BaSrF<sub>4</sub> [P4/mmm, #123], under biaxial strain of -1% in the (100) plane
functional: GGA-PBE
atomic volume: 18.4 Å³/atom

Pb<sub>2</sub>ZnSeTe<sub>2</sub> [P3m1, #156], at a pressure of 3 GPa
functional: r2SCAN+D3(BJ)
atomic volume: 27.1 Å³/atom

Sn<sub>4</sub>SiGe<sub>5</sub> [R3m, #160]
functional: GFN1-xTB (tight binding)
atomic volume: 27.3 Å³/atom

NaCuO [I4/mmm, #139], under biaxial strain of -1.2% in the (001) plane
functional: SevenNet-0 (machine-learned potential)
atomic volume: 15.3 Å³/atom
measured: unstrained NaCuO (I4/mmm): volume 15.27 Å³/atom (diffraction)

Rb2CsScF6 [I4/m], -1.2% biaxial strain in the (110) plane
functional: GGA-PBEsol
atomic volume: 20.0 Å³/atom

Tl8C4Te2SeS [R3m], +2% biaxial strain in the (11-20) plane
functional: GGA-PBEsol
atomic volume: 25.6 Å³/atom

Au3CuSn4 [C2/m]
functional: LDA
atomic volume: 20.9 Å³/atom

ZrVFe [Amm2, #38]
functional: GGA-PBE
atomic volume: 15.3 Å³/atom

CdZn<sub>4</sub>Se<sub>5</sub> [I-4m2, #119]
functional: GGA-PBEsol
atomic volume: 23.5 Å³/atom

tetragonal NaNbO3 [P4/mbm]
functional: CHGNet 0.3.0 (machine-learned potential)
atomic volume: 12.5 Å³/atom
measured: NaNbO3 (Pbcm): volume 11.92 Å³/atom (diffraction)

PdCo [R-3m, #166], under biaxial strain of -2.25% in the (0001) plane
functional: MACE-MPA-0 (machine-learned potential)
remark: not the ground state
atomic volume: 13.0 Å³/atom

Mn<sub>21</sub>B<sub>6</sub>Sn<sub>2</sub> [Fm-3m, #225]
functional: GGA-PBE
atomic volume: 10.6 Å³/atom

BST 50/50 [Imm2, #44]
functional: BLYP
atomic volume: 13.4 Å³/atom

willemite-II trisilicon tetranitride [I-43d, #220]
functional: GGA-PBEsol
atomic volume: 9.6 Å³/atom
measured: Si3N4 (P63/m): volume 10.40 Å³/atom (295 K, diffraction)

tausonite (strontium titanium trioxide), under biaxial strain of -1.6% in the (001) plane
functional: PET-OMat-S (machine-learned potential)
atomic volume: 12.0 Å³/atom
measured: unstrained SrTiO3 (Pm-3m): volume 11.91 Å³/atom (diffraction)

Ti<sub>3</sub>NbCo<sub>12</sub> [Cmmm, #65]
functional: LAK
atomic volume: 11.8 Å³/atom